Computed values

Ag5Cu3 (P4/mmm), +1.5% uniaxial strain along [110] by DFT (PBEsol) → mean atomic volume 14.7 Å³ per atom
VZnAl2 (I-4m2) by DFT (PBEsol) → mean atomic volume 14.1 Å³ per atom
W2Se3Te (P3m1) by optB88-vdW → lowest ω_opt(Γ) (< 0 if imaginary) 22.43 1/cm
Ni2SbSn (P-6m2) by DFT (PBEsol) → compression modulus 132 GPa
AsCdInS (R3m) by DFT-LDA → mean atomic volume 25.5 Å³ per atom
Li3NbO4 (I4/mmm), (110) in-plane biaxial strain of +1.5% by vdW-DF2 → E_strained − E_unstrained 2.745 meV/atom, avg. in-plane stress (+ = tension) 2.926 GPa
HfPdRhZn (I-4m2) by DFT (PBEsol) → elastic stiffness coefficient c13 164.8 GPa, elastic stiffness coefficient c33 254.2 GPa, elastic stiffness coefficient c44 89.04 GPa, isotropically averaged Drude plasma energy 4.956 eV, ħω_p,ab 2.914 eV, ħω_p,c 7.530 eV
Rh5Sn (R32) by MACE-MPA-0 (machine-learned potential) → elastic stiffness coefficient c44 57.45 GPa, νH 0.349, longitudinal sound velocity vl (polycrystalline) 5.283 km s⁻¹, transverse sound velocity vt of the polycrystalline aggregate 2.545 km s⁻¹, elastic Debye temperature θD 346.6 K
Ag3Cu2Sr (R3m) by DFT (r2SCAN) → average DOS within approximately ±0.4 eV of the Fermi level 0.402 states/eV per atom, maximum zone-centre vibrational frequency of the computational cell 229.2 1/cm
MgSc2Zr (P4/mmm) by hybrid DFT (HSE06) → computed Eg 0.00 eV
LaRhSi (P4/nmm) by DFT (r2SCAN) (remark: doubtful: it relaxed to a cell whose proportions differ from the given one's by over 8%) → compression modulus 49 GPa
Ta4WMoRu2 (Amm2) by DFT (PBEsol) → compression modulus 268 GPa
AlMoPtW (F-43m) by DFT (PBEsol) (remark: without LO-TO splitting) → highest-frequency Γ mode without LO–TO splitting 295 1/cm
MgCd2Hg2O5 (P1) by PBEsol+D3(BJ) (remark: doubtful: it includes the strain energy of another functional's geometry) → E_f -1.01 eV/atom
As2In6N3P (P31m) by AM05 (remark: doubtful: it includes the strain energy of another functional's geometry) → E_f 0.14 eV/atom
AsBiTe3 (P21/m) by r²SCAN+SOC → computed smallest direct gap 0.445 eV
Cu4InLa (F-43m), (001) in-plane biaxial strain of -2% by PET-OMat-S (machine-learned potential) → lowest ω_opt(Γ) (< 0 if imaginary) 98.50 1/cm
AuRuZn2 (Fm-3m) by r²SCAN+SOC → mean atomic volume 14.1 Å³ per atom
GeMoSi (Cmmm) by DFT (PBEsol) → E_f -0.40 eV/atom
ordered In0.2Al0.8As0.8Sb0.2 (R3m) by optB86b-vdW → mh* (harmonic average over directions) 0.223 m₀
ordered Ga0.4Al0.6As0.6Sb0.4 (Imm2), +3% biaxial strain in (001), no Poisson relaxation by DFT (PBEsol) → E_strained − E_unstrained 18.60 meV/atom, avg. in-plane stress (+ = tension) 3.699 GPa
chalcopyrite As2MgSi (I-42d) by PET-OMAD-S (machine-learned potential) → elastic stiffness coefficient c44 37.88 GPa, νH 0.323, longitudinal sound velocity vl (polycrystalline) 5.059 km s⁻¹, transverse sound velocity vt of the polycrystalline aggregate 2.587 km s⁻¹, elastic Debye temperature θD 301.7 K
w-BN (P63mc), +3.38% shear strain between [1-100] and [11-20] by DFT (PBEsol) (remark: without LO-TO splitting) → highest-frequency Γ mode without LO–TO splitting 1120 1/cm [lab value: unstrained BN (hexagonal, P63/mmc): highest zone-centre phonon 1370 cm⁻¹ (Lorentz oscillator parameters from literature infrared data)]
FTi (R-3m), under 3 GPa pressure by HSE06+D3(BJ) → mean atomic volume 12.0 Å³ per atom